DFT results

Q: What does r2SCAN meta-GGA give for NiSb2 (Pnnm)?
A: The V/N is 21.1 Å³/atom.
Measurements on it find a volume of 19.00 Å³/atom (diffraction).

Task: estimate the DFT (PBEsol) result for TiVO₄ (titanium vanadium oxide) (I-4m2, no. 119) (+1% biaxial strain in the (110) plane).
Answer: a 3.743 angstrom, lattice parameter c 9.456 angstrom, theoretical density 4.083 g/cc, avg. NN distance rNN 1.913 angstrom, shortest V nearest-neighbour distance 1.905 angstrom and maximum distance from V to its first-shell neighbors 1.932 angstrom

Q: What does r2SCAN meta-GGA give for PtLiSi (platinum lithium silicide) (F-43m, no. 216)?
A: The minimum optical phonon frequency ω_min at the Γ point (imaginary modes negative) is 252.4 cm⁻¹.

Q: What does TPSS give for O8 Pb1 Si2 Sn1 (Pm, no. 6) (on the lattice of SnGeSi2O8)?
A: The calculated electronic band gap is 1.98 eV.

Task: estimate the MACE-MPA-0+D3(BJ) (machine-learned potential) result for aluminum arsenate (I-4, no. 82) (+1.6% biaxial strain in the (001) plane, other dimensions held).
Answer: total energy per atom referenced to zero strain 1.121 meV/atom and average in-plane normal stress (+ tensile, − compressive) 0.672 GPa

Task: estimate the DFT (PBE) result for TlAu₃S₂ (thallium gold sulfide) (C2/m, no. 12).
Answer: V/N 27.1 Å³/atom

Task: estimate the SCAN result for 4H-silver (started as P63/mmc).
Answer: DOS within ~0.2 eV of EF 0.264 states/eV per atom and mean magnitude of the group velocity on the Fermi surface 14.13 10⁵ m/s

Q: What does DFT (PBEsol) give for GaIn3O6 (Pm) (+1% uniaxial strain along [100])?
A: The V/N is 12.5 Å³/atom.

Task: estimate the DFT (PBEsol) result for intermetallic TaNbBi₂ (Imm2, no. 44).
Answer: minimum optical phonon frequency ω_min at the Γ point (imaginary modes negative) 82.56 cm⁻¹

Task: estimate the PW91 result for Al2 Cd1 Se2 Te2 (C2, no. 5) (+3% biaxial strain in the (001) plane, other dimensions held) (remark: doubtful).
Answer: hole effective mass (harmonic mean over directions) 0.376 mₑ

Q: What does DFT (PBE) give for C5 Ge1 Si4 (I-4m2, no. 119) (+0.8% biaxial strain in the (001) plane)?
A: The a is 3.153 angstrom, the lattice parameter c is 21.98 angstrom, the theoretical density is 3.723 g/cc, the avg. NN distance rNN is 1.914 angstrom, the shortest Ge nearest-neighbour distance is 1.976 angstrom and the maximum distance from Ge to its first-shell neighbors is 1.976 angstrom.

Q: What does DFT-LDA give for InGaAlAs3 (P3m1) (remark: without LO-TO splitting)?
A: The maximum zone-center phonon frequency (no LO-TO splitting) is 367 cm⁻¹.